SnCdLi$_{2}$S$_{4}$ [I$\bar{4}$2m] / DFT-HSE06 / calculated E$_{g}$ (direct): 3.054 eV / hole conductivity effective mass (directional harmonic mean): 0.607 m₀; vs measured: SnCdLi2S4 (orthorhombic, Pmn21): band gap 3.26 eV
beta-tellurium(IV) oxide, +1.6% uniaxial strain along [001], other dimensions held / DD-r²SCANH / calculated E$_{g}$ (direct): 4.177 eV; vs measured: unstrained TeO2 (Pbca): optical gap 3.7 eV (optical absorption)